DFT results

trigonal Pd3 S3 Se2 Te1 in P3m1 by HSE06+D3(BJ) (remark: doubtful: it includes the strain energy of another functional's geometry) → energy of formation -0.31 eV per atom
tetragonal As2 Ca1 Cu6 in P4/mmm by HSE06 hybrid DFT → calculated band gap 0.00 eV
Zr5In in Cmmm by MACE-MPA-0 (machine-learned potential) → bulk modulus 92 GPa
tetragonal As1 Cd1 Gd1 O1 in P4/nmm, under biaxial strain of -2.4% in the (001) plane by GGA-PBEsol → largest spin moment on one atom 6.763 μB, energy relative to the unstrained cell 12.29 meV/atom, mean in-plane stress, positive in tension -4.511 GPa
orthorhombic Cu2 Ge1 Te4 Zn1 in Fmm2 by HSE06 hybrid DFT → calculated band gap 0.39 eV
tetragonal ordered BaMgAl0.25Ga0.75 in I4mm, ε = +1.5% along [110], all other strain components zero by PET-OMat-S (machine-learned potential) → energy relative to the unstrained cell 1.078 meV/atom, uniaxial stress, positive in tension 0.723 GPa
tetragonal Ir5 Ru1 Si4 Ta2 in I4/mmm by GGA-PBEsol → energy of formation -0.64 eV per atom
orthorhombic As5 Ga6 In1 P2 in Imm2 by PET-MAD-S 1.6 (machine-learned potential) → energy of formation -0.44 eV per atom
rhombohedral zinc germanate (Zn2GeO4) in R-3, -3% axial strain in the [0001] direction by r2SCAN+D3(BJ) → volume 13.0 Å³ per atom [observed: unstrained Zn2GeO4 (R-3): volume 13.41 Å³/atom (diffraction)]
AgAuS2 in C2/m, +2.25% biaxial strain in the (010) plane, other dimensions held by r2SCAN+D3(BJ) → mean distance to the nearest neighbour 2.392 Å, shortest distance from Au to its first shell of neighbours 2.376 Å, longest distance from Au to its first shell of neighbours 2.376 Å
Ni2GaSnAl in P21/m by r2SCAN+rVV10 → density of states within about 0.4 eV of the Fermi level 0.230 states/eV per atom, energy relative to the P2/m order 6.086 meV/atom
monoclinic C6H4N2O4 in P21/c, under 3 GPa by rVV10 (remark: doubtful) → hole mass (harmonic mean over directions) 2.336 m_e